Calculated properties

PbRe2O6 (R-3m), +2.4% uniaxial strain along [0001], other dimensions held
functional: PET-MAD-S 1.6 (machine-learned potential)
energy relative to the unstrained structure: 8.533 meV atom⁻¹
σ_uniaxial (tensile > 0): 8.878 GPa

ordered In2S1.5Se1.5 (P2/m, monoclinic), (001) biaxial strain, ε = +1.5%
functional: SevenNet-0+D3(BJ) (machine-learned potential)
energy relative to the unstrained structure: 3.309 meV atom⁻¹
half-trace of the in-plane stress tensor (compression negative): 1.454 GPa

Ge7C (Amm2, orthorhombic)
functional: r²SCAN+D3(BJ)
density of electronic states g(E) within roughly 0.2 eV on either side of the Fermi level: 0.095 states/eV per atom

ZrCl4 (P2/c, monoclinic), -1.5% strain applied along the [010] axis
functional: PBE+D3(BJ)
lowest optical phonon frequency at Γ (imaginary shown as negative): 41.84 1/cm
relative permittivity εr (electronic contribution, averaged over directions): 3.402
mean long-wavelength refractive index: 1.845

ordered Sn0.5Ge0.5O (P4/nmm, tetragonal), +4.5% biaxial strain parallel to (001), zero out-of-plane strain
functional: r²SCAN+rVV10
lowest optical phonon frequency at Γ (imaginary shown as negative): -172.2 1/cm

RbKO (P4/nmm, tetragonal)
functional: MACE-MPA-0 (machine-learned potential)
lowest optical phonon frequency at Γ (imaginary shown as negative): -29.48 1/cm

4H-SiC (P63mc)
functional: non-SCC DFTB (tight binding)
cell volume per atom: 10.5 Å³ per atom
expt.: SiC (24-layer polytype, R3m): volume = 10.37 Å³/atom (diffraction)

ordered In0.5Ga0.5P (P3m1, trigonal), -2.25% biaxial strain parallel to (10-10), zero out-of-plane strain
functional: PBE
hole effective mass (harmonic mean over directions): 0.193 m_e
energy relative to the unstrained structure: 13.20 meV atom⁻¹
half-trace of the in-plane stress tensor (compression negative): -4.081 GPa

ordered PbS0.125Te0.875 (Pmmm, orthorhombic)
functional: HSE06
calculated bandgap energy: 0.84 eV

wurtzite LiCl, (0001) biaxial strain, ε = -2.4%
functional: HSE06@PBE
calculated minimum direct band gap: 7.412 eV
expt.: unstrained LiCl (Fm-3m): optical gap = 8.6 eV (lowest absorption peak)

ordered Si0.5Ge0.5 (P3m1, trigonal), at 2 gigapascals
functional: LAK
cell volume per atom: 21.6 Å³ per atom

ordered Cd0.875Hg0.125S (Cm, monoclinic)
functional: SevenNet-0 (machine-learned potential)
shear modulus (VRH average): 13.23 GPa
VRH Young's modulus: 36.55 GPa

L10 NiCu
functional: r2SCAN
Fermi-surface average of vF: 3.114 10⁵ m/s

Sn2GeC (P-4m2, tetragonal), at 4 gigapascals
functional: PBE+D3
density of electronic states g(E) within roughly 0.2 eV on either side of the Fermi level: 0.171 states/eV per atom
Fermi-surface average of vF: 3.873 10⁵ m/s

MnZn7O8 (P3m1, trigonal)
functional: PBE+U
largest atomic spin magnetic moment: 4.570 μB

Mn2FeCo (Pmmm, orthorhombic), (001) biaxial strain, ε = +1%
functional: SevenNet-l3i5 (machine-learned potential)
remark: doubtful: it relaxed to a cell whose proportions differ from the given one's by over 8%
energy relative to the unstrained structure: 3.804 meV atom⁻¹
half-trace of the in-plane stress tensor (compression negative): 5.456 GPa

ScInAlN3 (P3m1, trigonal), (0001) biaxial strain, ε = +2%
functional: HSE06
calculated bandgap energy: 2.94 eV

Ni3Cd3S4 (Pm, monoclinic)
functional: PBEsol
mean first-shell distance ⟨R⟩ for the S site: 2.652 Å

Li4AgF5 (C2/m, monoclinic), (001) biaxial strain, ε = -0.75%
functional: PET-MAD-S 1.6+D3(BJ) (machine-learned potential)
energy relative to the unstrained structure: 0.351 meV atom⁻¹
half-trace of the in-plane stress tensor (compression negative): -0.811 GPa

MgAuF3 (Pm-3m, cubic)
functional: LDA
remark: doubtful: it includes the strain energy of another functional's geometry
formation energy per atom: -2.25 eV per atom

FeNiO2 (C2/m, monoclinic), +1% strain applied along the [010] axis
functional: PBE+U
magnetic moment: 0.00 Bohr magnetons per atom

ordered LiTa0.5Nb0.5O3 (R3, rhombohedral)
functional: PBEsol
lattice parameter a: 5.201 Å
unit-cell parameter c: 14.19 Å
calculated density: 5.753 g/cm^3
mean NN distance: 1.948 Å

MnNi3F8 (P2/m, monoclinic)
functional: LAK
remark: doubtful: it includes the strain energy of another functional's geometry
formation energy per atom: -2.72 eV per atom

δ′-NbN (P63/mmc, hexagonal), +0.8% strain applied along the [0001] axis
functional: PET-MAD-S 1.6 (machine-learned potential)
cell volume per atom: 10.8 Å³ per atom
expt.: unstrained NbN (P63/mmc): volume = 10.55 Å³/atom (diffraction)

ordered Ga1.5Al0.5O3 (Cm, monoclinic), (001) biaxial strain, ε = +1.6%
functional: PBEsol
cell volume per atom: 10.6 Å³ per atom

KNaHI (P4mm, tetragonal)
functional: LDA
calculated minimum direct band gap: 3.390 eV

TiCoNiGa (P4mm)
functional: PBE
formation energy per atom: -0.42 eV per atom

InLiO (P-42m)
functional: MACE-MPA-0 (machine-learned potential)
remark: without LO-TO splitting
maximum zone-center phonon frequency (no LO-TO splitting): 741 1/cm

WP (P63mc, hexagonal)
functional: PBE
cell volume per atom: 16.4 Å³ per atom
expt.: WP (Pnma): volume = 14.39 Å³/atom (diffraction)

HfGeO4 (P-421m)
functional: MACE-MPA-0+D3(BJ) (machine-learned potential)
shear modulus (VRH average): 101.6 GPa
VRH Young's modulus: 260.4 GPa
elastic stiffness constant C11: 250.7 GPa
elastic stiffness constant C12: 170.3 GPa
elastic stiffness constant C13: 137.4 GPa
elastic stiffness constant C33: 419.9 GPa

CrB-type SrSi (Cmcm)
functional: PBEsol
density of electronic states g(E) within roughly 0.2 eV on either side of the Fermi level: 0.370 states/eV per atom
Fermi-surface average of vF: 4.130 10⁵ m/s

Be2InN2Cl (P-6m2, hexagonal)
functional: SevenNet-l3i5+D3(BJ) (machine-learned potential)
lowest optical phonon frequency at Γ (imaginary shown as negative): 84.35 1/cm